DFT results

LiSb$_{3}$O$_{8}$ in C2/c by DD-RSH-CAM with spin-orbit coupling => calculated E$_{gap}$ 4.72 eV
post-perovskite CaSnO$_{3}$ by HSE => calculated E$_{gap}$ 4.33 eV; vs experiment: CaSnO3 (Pnma): band gap = 4.6 eV (powder, diffuse reflectance)
HfMo2O8 in P213 by DD-r2SCANH with spin-orbit coupling => calculated E$_{gap}$ 6.36 eV
ZrSi$_{2}$O$_{6}$ in C2/c by r2SCAN+rVV10 => calculated E$_{gap}$ 5.57 eV
lanthanum magnesium aluminum oxide LaMgAl$_{3}$O$_{7}$ in Cmm2 by HSE => calculated E$_{gap}$ 5.55 eV
Pr$_{4}$Mg$_{3}$Ru$_{2}$ intermetallic in P2/m by r²SCAN (remark: 4f levels left out) => calculated E$_{gap}$ 0.00 eV
strontium manganese tin fluoride Sr$_{7}$MnSn$_{8}$F$_{48}$ in Fm$\bar{3}$m by r2SCAN0 => calculated E$_{gap}$ 6.97 eV
chromium iridium nitride CrIr$_{7}$N$_{16}$ in P1 by HSE => calculated E$_{gap}$ 0.00 eV
Lu2Zr2O7 in P-1, no spin by r2SCAN+rVV10 => calculated E$_{gap}$ 4.23 eV
Ta$_{4}$Mo$_{3}$Ir intermetallic in Im$\bar{3}$m by GGA-PBEsol => calculated E$_{gap}$ 0.00 eV
sodium niobium sulfide NaNbS$_{2}$ in P6$_{3}$/mmc by HSE => calculated E$_{gap}$ 1.12 eV
Cu$_{2}$ZnSiSe$_{2}$S$_{2}$ in C2 by an optimally tuned hybrid with spin-orbit coupling => calculated E$_{gap}$ 2.28 eV
mercury cadmium sulfide HgCd$_{2}$S$_{3}$ in Cc by HSE => calculated E$_{gap}$ 1.49 eV
barium zinc oxide BaZn$_{2}$O$_{3}$ in Immm by HSE => calculated E$_{gap}$ 3.20 eV
Rb$_{8}$KNa$_{15}$Sb$_{8}$Se$_{32}$ in I$\bar{4}$ by HSEsol => calculated E$_{gap}$ 2.57 eV
copper zinc indium sulfide Cu$_{2}$ZnIn$_{2}$S$_{5}$ in I$\bar{4}$2d by HSE => calculated E$_{gap}$ 1.49 eV